Simulation summary

1. AuCs8Ga3In5Tl3 (space group R3c): r2SCAN+rVV10 total magnetic moment per atom 0.0 μB/atom
2. CoNiO5Sn (space group Cc): r2SCAN+U+rVV10 formation enthalpy -1.3 eV per atom
3. CoGaMn4 (space group P4_2/mmc): r²SCAN degree of spin polarisation of a current flowing in the best direction 14 %, maximum altermagnetic spin splitting 0.68 eV, average altermagnetic spin splitting 0.105 eV, energy gain of the most stable altermagnetic configuration over the lowest non-altermagnetic one 54.9 meV per magnetic atom
4. SrY2O4 (strontium yttrium oxide) (space group Cmcm): the learned potential PET-MAD, at its own relaxed structure and not DFT's V0 (MLIP-relaxed structure) 14.90 Å³ per atom, formation energy from a machine learning potential at its own optimized geometries -3.614 eV per atom, MLIP energy above competing phases (MLIP-relaxed structures) 30 meV atom⁻¹ [measured: SrY2O4 (Pnma): volume = 14.58 Å³/atom (diffraction)]